GeSiC2 [P-4m2], -0.5% uniaxial strain along [001] by revPBE+D3(BJ) -> theoretical VBM–CBM gap 1.66 eV
zinc-blende GaP [F-43m], +0.8% biaxial strain in the (001) plane by GW (G₀W₀@PBE) -> theoretical minimum vertical band gap 2.652 eV [observed: unstrained GaP (F-43m): smallest direct gap 2.78 eV (E0 end point of the alloy series)]
ScRh3B [Pm-3m] by PET-OMAD-S (machine-learned potential) -> longitudinal sound speed in the polycrystalline material 6.021 km/s, polycrystalline transverse sound velocity 3.231 km/s, Debye characteristic temperature from elastic data 451.5 K
HfSiC2 [P-4m2], under uniaxial strain of -3% in the [100] direction by PET-OMat-S+D3(BJ) (machine-learned potential) -> average volume per atom 12.7 Å^3/atom
CdZn2S2Te [P3m1] by PBEsol (remark: doubtful: the gap is so narrow that the bands may be inverted) -> directionally averaged hole effective mass (harmonic mean) 0.183 mₑ
BeZnS2 [P-4m2] by HSE06 (remark: doubtful: it includes the strain energy of another functional's geometry) -> mixing energy relative to ZnS and BeS in the F-43m structure 38.98 meV/atom
Al2PAs [P3m1], (0001)-plane biaxial strain: +2.4% by PBE -> energy relative to the unstrained structure 12.92 meV/atom, ⟨σ_∥⟩ (tension positive) 3.753 GPa
defect chalcopyrite HgAl2Se4 [I-4] by SCAN -> theoretical VBM–CBM gap 1.93 eV